Computed values

We ran HSE on monoclinic Ba(OH)Cl·H2O (P21/m, no. 11) and found that its calculated band gap is 5.8 eV. When orthorhombic LaTcRh2Ga2 (Cmmm, no. 65) is calculated with r²SCAN, the calculated band gap is 0.0 eV. When Tl2BrCl (I41md) is calculated with HSE, the calculated band gap is 2.8 eV. We ran r²SCAN+U on monoclinic Cs3Na2Ni2F12 (Cm, no. 8) and found that its calculated band gap is 1.2 eV. When tetragonal Cs2LiYBi2 (P-4m2, no. 115) is calculated with HSE, the calculated band gap is 1.8 eV. When NaTl2AlF6 (Fm-3m) is calculated with r²SCAN+rVV10, the calculated band gap is 4.8 eV. We ran HSE on Bi4GeTe7 (P3m1) and found that its calculated band gap is 0.3 eV. In experiments on Bi4GeTe7 (P-3m1), the band gap is 0.22 eV (0 K, intrinsic conductivity against temperature). We ran r²SCAN+rVV10 on AgMnO4 (I-42m) and found that its calculated band gap is 0.3 eV. We ran r²SCAN+rVV10 on RbTl2NbO4 (Imm2) and found that its calculated band gap is 3.1 eV. We ran HSE on monoclinic AgCuCl4 (P21/c, no. 14) and found that its calculated band gap is 0.2 eV. We ran HSE on rhombohedral Ba2PI (R-3m, no. 166) and found that its calculated band gap is 2.0 eV. We ran r²SCAN on Li4CdIrO6 (C2) and found that its calculated band gap is 0.8 eV.